Simulation summary

DFT (PBEsol) run on barite-type perchlorate of potash finished: unit cell dimension a = 8.844 Å, cell parameter along the b axis = 5.671 Å, length of lattice vector c = 7.278 Å [experimental value: a = 8.82 Å (oP24, on the paper's own axes)]
revTPSS run on skutterudite Os₄CeP₁₂ finished: unit cell dimension a = 8.048 Å [experimental value: a = 8.063 Å (X-ray diffraction)]
RPBE run on antifluorite dilithium sulfide finished: unit cell dimension a = 5.784 Å [experimental value: a = 5.7 Å (fluorite)]
HSE06+D3 run on perovskite rubidium trifluoromanganate [Pm3̄m] finished: optical permittivity ε_opt = 2.27 [experimental value: electronic permittivity 2.09 (single crystal, infrared reflectivity at room temperature)]
vdW-DF2 run on B2 cobalt monoaluminide [Pm3̄m] finished: volume per atom = 12.1 A^3/atom
PBE+D3 run on chalcopyrite cadmium tin diarsenide finished: ΔEf = -0.06 eV atom⁻¹ [experimental value: formation enthalpy -60.7 kJ/mol]
vdW-DF-cx run on BaB6 [Pm-3m] finished: volume per atom = 11.0 A^3/atom [experimental value: volume 11.11 Å³/atom (diffraction)]
HSE06 hybrid DFT run on TaFe2 [P63/mmc] finished: magnetic moment per atom = 1.63 Bohr magnetons per atom
r2SCAN+U run on spinel zinc chromite finished: calculated minimum direct energy gap = 3.09 eV
HSE06 hybrid DFT run on zirconium chloride (ZrCl₄) [P2/c] finished: volume per atom = 35.1 A^3/atom [experimental value: volume 27.82 Å³/atom (diffraction)]
RPBE run on epsilon-iron monosilicide (remark: without LO-TO splitting) finished: highest Γ-point phonon frequency = 456 1/cm [experimental value: highest zone-centre phonon 436 cm⁻¹ (cubic B20, Raman scattering)]
optB86b-vdW run on cubic aluminum monophosphide finished: longitudinal elastic wave velocity = 7.97 km/s, transverse elastic wave velocity = 4.50 km/s, Debye temperature = 538 K [experimental value: Debye temperature 687 K (300 K)]
vdW-DF2 run on C14 Mn₂Sc finished: spin contribution to the Mn magnetic moment = 1.74 μ_B
HSEsol run on holmium manganite (HoMnO₃) [P6₃cm] (remark: 4f levels left out) finished: calculated minimum direct energy gap = 2.64 eV [experimental value: optical gap 1.35 eV (powder, absorption edge)]
RPBE run on barium diazide (Ba(N₃)₂) [P2₁/m] finished: volume per atom = 18.1 A^3/atom
AM05 run on zabuyelite (dilithium carbonate) [C2/c] finished: calculated bandgap = 5.12 eV [experimental value: optical gap 7.5 eV (roughly, between 7.1 and 7.6 eV by the onset's assumed shape, at 295 K, by reflection electron energy loss spectroscopy)]
r2SCAN0 run on Cu₂BaGeS₄ [P3₁21] finished: volume per atom = 21.7 A^3/atom [experimental value: Cu2BaGeS4 (P31): volume 21.65 Å³/atom (diffraction)]
RPBE run on NdB6 [Pm-3m] finished: C33 = 444 GPa, C44 = 62.7 GPa, C66 = 62.7 GPa [experimental value: C44 59 GPa (single crystal, 200 K, ultrasonic)]
r2SCAN0 run on Th3P4-type Nd₃Te₄ (remark: 4f levels left out) finished: calculated bandgap = 0.00 eV
r2SCAN+D3 run on spinel ZnCr2S4 [Fd-3m] (remark: D3 may have made this false) finished: magnetic moment per atom = 0.86 Bohr magnetons per atom [experimental value: saturation moment per atom 0.8571 μB (single crystal, in a saturating field, 1.5 K, pulsed-field magnetisation)]
vdW-DF2 run on orthorhombic silver metaniobate [Pbcm] finished: volume per atom = 13.3 A^3/atom [experimental value: volume 12.15 Å³/atom (292 K, diffraction)]
r2SCAN+D3 run on MnCoNiLi₃O₆ [C2] (remark: without LO-TO splitting) finished: highest Γ-point phonon frequency = 616 1/cm
optB88-vdW run on B1 rubidium fluoride finished: unit cell dimension a = 5.635 Å [experimental value: a = 5.64 Å (cF8)]
r2SCAN meta-GGA run on gadolinium hexaboride (GdB₆) [Pm3̄m] finished: spin contribution to the Gd magnetic moment = 6.95 μ_B [experimental value: ordered moment 6.9 μB (for Gd, by neutron diffraction)]
HSEsol run on sodium tetrahydridoborate (NaBH₄) [P4₂/nmc] finished: volume per atom = 8.8 A^3/atom
AM05 run on trigonal lithium metaniobate finished: calculated bandgap = 3.53 eV [experimental value: optical gap 3.78 eV (single crystal, indirect, non-reduced crystal, optical absorption)]
r2SCAN+U run on CeMoO4Cl [Pc] finished: magnetic moment per atom = 0.14 Bohr magnetons per atom
HSEsol run on Bi2Hg3S2Cl8 [C2/m] finished: unit cell dimension a = 12.940 Å, cell parameter along the b axis = 7.437 Å, length of lattice vector c = 9.281 Å, angle between the a and c axes = 117.33 deg [experimental value: a = 12.938, b = 7.383, c = 9.261 Å (on the paper's own axes)]
r2SCAN with independent particles and HSE06's gap, at long wavelengths run on anhydrous sodium sulfate-V, r2SCAN-optimized structure finished: index of refraction = 1.51, birefringence Δn = 0.0121 [experimental value: refractive index 1.464 (at 589 nm, single value), size of the birefringence 0.013 (thenardite)]
revTPSS run on B2 TiRu [Pm-3m] finished: ΔEf = -0.76 eV atom⁻¹ [experimental value: formation enthalpy -154 kJ/mol, or -0.798 eV per atom (by calorimetry)]
rVV10 run on Mn5Si3-type Zr₅Si₃ [P6₃/mcm] finished: volume per atom = 19.5 A^3/atom [experimental value: volume 18.71 Å³/atom (diffraction)]
MS2 run on AlB2-type thorium disilicide finished: unit cell dimension a = 4.063 Å, length of lattice vector c = 4.159 Å [experimental value: a = 4.136, c = 4.126 Å (X-ray diffraction)]